Computed values

1. NaBaScSi₂O₇ (space group P2₁/m): r2SCAN+rVV10 modulus of rigidity (G) 50 GPa, Young's modulus 129 GPa
2. Nb15C8Sb (space group Cm): DFT-r2SCAN computed band gap E_g 0.0 eV
3. Zn₈In₇BiP₈S₈ (space group R3m): B3LYP net magnetization 0.0 μ_B/atom
4. (101)-oriented α-FeSi₂ surface: DFT-r2SCAN vacuum work function 4.6 eV; vs experimental value: FeSi2 (Cmce): work function = 4.7 eV (film, ultraviolet photoelectron spectroscopy)